Calculated properties

Experimentally, In0.5Ga0.5N (alloy, wurtzite, P63mc) has a band gap of 1.75 eV (film, 295 K, optical absorption). InGaN₂ in R3̄m, #166 was studied in PBEsol, where its calculated minimum direct band gap equals 0.282 eV.

Within PBEsol, CsSn in Cmcm (on the lattice of CsGe) is found to have a near-Fermi-level density of states (DOS, window half-width ≈ 0.2 eV) of 0.408 states/eV per atom.

Ge₅SSe₂Te₂ in Imm2, #44 was studied in revPBE, where its formation energy from the elements equals -0.19 eV/atom.

Fe2PtNi5 in Pmmm (-3% biaxial strain in the (001) plane) was studied in PBE, where its d_max from Ni to its first coordination shell equals 2.617 angstrom and its lattice strain Δd/d0 of the (001) planes equals 3.381 %.

Within PBE, Mg₅Pb in R32, #155 (with the lattice vectors of Mg₅Au) is found to have a near-Fermi-level density of states (DOS, window half-width ≈ 0.2 eV) of 0.403 states/eV per atom.

Ba₂VRuO₆ in P4/mmm, #123 was studied in PBE, where its formation energy from the elements equals -2.21 eV/atom.

Within PET-OMat-S (machine-learned potential), HfRuP in P-62m is found to have a formation energy from the elements of -1.07 eV/atom.

Within r²SCAN, AlTiO₃ in P3m1, #156 (under 4.5 GPa pressure) is found to have a near-Fermi-level density of states (DOS, window half-width ≈ 0.2 eV) of 0.198 states/eV per atom, a spin polarisation of the electronic states near the Fermi level of 99.99 % and a maximum site-projected spin moment of 0.843 μB.

Within PBE, W₄S₅Se₃ in P3m1, #156 ((0001) plane strained biaxially by -1%) is found to have a direction-averaged hole mass mh (harmonic mean) of 1.044 m₀.

KFe11O17 in R3m was studied in r²SCAN, where its maximum site-projected spin moment equals 4.090 μB.

Within PET-MAD-S 1.6 (machine-learned potential), CdHg₃S₄ in P3m1, #156 is found to have a lowest zone-center optical phonon frequency (negative if imaginary) of 18.87 cm-1.

Within RPBE+SOC, SiMoN₂ in P3m1, #156 is found to have a near-Fermi-level density of states (DOS, window half-width ≈ 0.2 eV) of 0.114 states/eV per atom.